DFT-PBEsol predicts that VMnC (space group I-4m2, #119) has an average DOS within approximately ±0.2 eV of the Fermi level of 0.828 states/eV per atom.
DFT (r2SCAN) predicts that Ru4Sn3Si (space group R3, #146) has a mean atomic volume of 16 Å³/atom.
PBE+D3(BJ)+SOC predicts that a sheet of InSe (+1.5% biaxial strain in its plane) has a direction-averaged hole mass mh (harmonic mean) of 2.945 m₀.
GW (G₀W₀@PBE) gives SnGeSe2 (space group Pmn21, #31) (-1.5% biaxial strain in the (010) plane) a calculated direct band gap of 0.971 eV.
DFT-PBE predicts that BYNO (Ba2YNbO6) (space group Fm-3m, #225) (on the lattice of Ba2ScNbO6) has an ε(0) of 51. When unstrained Ba2YNbO6 (Fm-3m) is measured, the static permittivity is 29 (ceramic, 300 K, at 4.9 GHz).
SCAN gives silicon dioxide (SiO2) (space group I41/amd, #141) a calculated direct band gap of 7.667 eV. Experiment gives SiO2 (P42/mnm) an optical gap of 8.75 eV (single crystal, 290 K, optical absorption threshold).
DFT (LDA) predicts that CdSiBi2 (space group P3m1, #156) has a lattice parameter a of 4.497 Å, a lattice constant c of 7.460 Å, a theoretical density of 7.097 g/cm³ and an average nearest-neighbour interatomic distance of 2.703 Å.
revPBE+D3(BJ) predicts that AuCuSn2 (space group P-3m1, #164) has a formation energy from the elements of -0.1 eV atom⁻¹.
DFT (LDA) predicts that PtCoAl4 (space group P4/mmm, #123) has a formation energy from the elements of -0.6 eV atom⁻¹.
DFT-PBE predicts that Co2GeSi (space group P21) (+4.5% shear strain between [001] and [010]) has an average nearest-neighbour interatomic distance of 2.338 Å, a shortest Co nearest-neighbour distance of 2.301 Å and a distance from cobalt to the furthest atom in its first coordination sphere of 2.892 Å.
RPBE predicts that hcp elemental silver (space group P63/mmc, #194) (remark: doubtful: it includes the strain energy of another functional's geometry) has a ΔE vs. FCC of 4.40 meV per atom.
DFT-PBEsol predicts that AgFeO2 (space group R-3m) has a lattice parameter a of 2.820 Å, a lattice constant c of 18.83 Å, a theoretical density of 7.515 g/cm³, an average nearest-neighbour interatomic distance of 1.968 Å, a shortest Ag nearest-neighbour distance of 2.140 Å and a distance from silver to the furthest atom in its first coordination sphere of 2.140 Å. Measurements on it find a = 3.018, c = 18.6 Å (CsCl2I type) and a density of 6.39 g/cm³ (delafossite, single crystal, Berman balance in toluene).
DFT-PBEsol predicts that TaNbBi2 (space group Imm2, #44) has a mean atomic volume of 23 Å³/atom.
SevenNet-l3i5 (machine-learned potential) predicts that Cr6FeNi (space group Pm-3) has a mean atomic volume of 11 Å³/atom.
GFN1-xTB (tight binding) predicts that 2H graphite (carbon) (+2% biaxial strain in the (0001) plane, other dimensions held) has a calculated bandgap energy of 0.0 eV. Measurements on unstrained C (graphite, P63/mmc) find a band gap of 0.0 eV (0 K).
DFT-PBE gives titania(B) (space group C2/m, #12) a calculated direct band gap of 2.967 eV. Experimentally, TiO2 (anatase, I41/amd) has a smallest direct gap of 3.5 eV.
AM05 predicts that InAlN2 (space group P3m1, #156) (+1.5% biaxial strain in the (0001) plane, other dimensions held) (remark: doubtful) has an ε∞ (isotropic average) of 6.661 and a direction-averaged n(0) of 2.581.
DFT-PBE gives rutile stannic oxide (space group P42/mnm, #136) (-3% uniaxial strain along [001]) (remark: without LO-TO splitting) a highest Γ-point phonon frequency of 729 cm-1. In experiments on unstrained SnO2 (rutile, P42/mnm), the highest zone-centre phonon is 782 cm⁻¹ (single crystal, B2g, Raman active).
HSE06@PBE predicts that strontium hafnate (SrHfO3) (space group P4/mbm, #127) has a calculated bandgap energy of 5.5 eV. In experiments on SrHfO3 (cubic perovskite, Pm-3m), the band gap is 6.1 eV.
DFT-PBEsol predicts that GaAlN2 (space group P3m1) (-3% biaxial strain in the (0001) plane) has a lattice parameter a of 3.053 Å, a lattice constant c of 15.52 Å, a theoretical density of 4.961 g/cm³, an average nearest-neighbour interatomic distance of 1.883 Å, a shortest N nearest-neighbour distance of 1.870 Å and a distance from nitrogen to the furthest atom in its first coordination sphere of 1.948 Å.
DFT-PBEsol gives Li2TaNbO6 (space group R-3, #148) (+2% biaxial strain in the (0001) plane, other dimensions held) an E_strained − E_unstrained of 7.144 meV per atom and an average in-plane stress (tensile positive) of 5.785 GPa.
DFT-PBEsol gives Fe2CoPd (space group P2/m, #10) a net magnetic moment μ of 1.9 μB per atom.
r²SCAN+rVV10 predicts that Ti5S2Se8 (space group P-3m1, #164) has an average DOS within approximately ±0.4 eV of the Fermi level of 0.254 states/eV per atom.
MACE-MPA-0+D3(BJ) (machine-learned potential) gives CdZn3O4 (space group Cm, #8) (P1 order with 46% unlike pairs) an energy relative to the ordered Cm structure of -7.929 meV per atom.
DFT-PBEsol predicts that tetragonal lead titanium oxide (space group P4mm, #99) has a mean atomic volume of 13 Å³/atom. Experimentally, it has a volume of 12.67 Å³/atom (158 K, diffraction).
DFT (r2SCAN) predicts that Ni3Cu3Sn2 (space group Pm) (+2% uniaxial strain along [100], other dimensions held) has a calculated bandgap energy of 0.0 eV.
DFT-PBEsol predicts that LiLa4AuO8 (space group Cmmm, #65) (+4.5% uniaxial strain along [001]) has a lattice parameter a of 5.670 Å, a length of lattice vector b of 12.24 Å, a lattice constant c of 5.972 Å, a theoretical density of 7.112 g/cm³, an average nearest-neighbour interatomic distance of 2.238 Å and a shortest Au nearest-neighbour distance of 2.022 Å. Experiment gives LiLa4AuO8 (Cmmm) a = 5.762, b = 12.466, c = 5.768 Å (diffraction, on the paper's own axes).
hybrid DFT (HSE06) predicts that BaEuTi2O6 (space group I-42m) has a largest single-site spin moment (m_max) of 6.736 Bohr magnetons.
DFT-PBE predicts that osbornite (titanium mononitride) has an average DOS within approximately ±0.2 eV of the Fermi level of 0.409 states/eV per atom and a mean Fermi speed of 7.215 10⁵ m/s.
DFT-PBEsol gives Ge2Si (space group I4/mmm) a mean atomic volume of 18 Å³/atom.
DFT-PBEsol gives GeSiN2O (space group Cm, #8) (-2.25% biaxial strain in the (100) plane) an ε(0) of 7.
DFT (r2SCAN) predicts that Fe2PtPd9 (space group P4/mmm) (on the lattice of Fe2PtNi9) has an average DOS within approximately ±0.4 eV of the Fermi level of 0.711 states/eV per atom, a spin polarization P close to the Fermi level of -23.81 % and a largest single-site spin moment (m_max) of 3.211 Bohr magnetons.